First-principles data

Task: estimate the r²SCAN result for monoclinic RbAsP$_2$O$_7$ (C2).
Answer: B$_0$ 34 GPa

Q: What does r2SCAN+rVV10 give for triclinic CsIn$_5$(TeO$_3$)$_4$Br$_8$ (P1)?
A: The energy relative to competing phases is 21 meV/atom.

Task: estimate the r2SCAN+rVV10 result for tetragonal MgZn$_3$S$_4$ (I$\bar{4}$2m) (temperature: 300).
Answer: lattice thermal conductivity along the most conductive direction at 300 K (BTE, r2SCAN) 19.89 W m-1 K-1, direction-averaged phonon thermal conductivity of the isotopically pure crystal at 300 K from the Boltzmann transport equation with r2SCAN 20.65 W m-1 K-1, proportion of heat-carrying phonon scattering due to four-phonon interactions in an r2SCAN BTE calculation at 300 K 13.1 %, mean free path above which phonons carry half of the heat at 300 K (Boltzmann transport, r²SCAN) 288.7 nm, κ$_{ph}$,a (300 K, r2SCAN BTE) 19.89 W m-1 K-1 and BTE-calculated b-direction phonon thermal conductivity κ$_{ph}$ at 300 K in r2SCAN 19.89 W m-1 K-1

Measurements on KGaO2 (Pbca) find a volume of 15.07 Å³/atom (diffraction).
Task: estimate the r²SCAN result for orthorhombic KGaO$_2$ (Pna2$_1$).
Answer: mean atomic volume 15.3 Å³/atom

Q: What does r2SCAN, intrinsic part, bands filled at 300 K give for cubic Bi$_2$SbAs (Fd$\bar{3}$m)?
A: The spin Hall conductivity (r2SCAN) is 1332 ħ/e S/cm and the collinear spin Hall conductivity from r2SCAN with spins parallel to the spin current is 0 ħ/e S/cm.

Q: What does HSE06 give for trigonal Al$_6$TeO$_{12}$ (P$\bar{3}$1c)?
A: The mean atomic volume is 8.8 Å³/atom.

Task: estimate the r²SCAN result for hexagonal Re$_7$Ir (P6$_3$/mmc).
Answer: calculated bandgap 0.00 eV

Q: What does HSE06, without spin-orbit coupling give for tetragonal Ca$_4$MgS$_5$ (I4/m) (wavelength: 248, thickness: 2000, diameter: 50, bias: 3, gap: HSE06, bands: semilocal)?
A: The calculated energy gap of the photodiode's absorbing layer is 3.56 eV.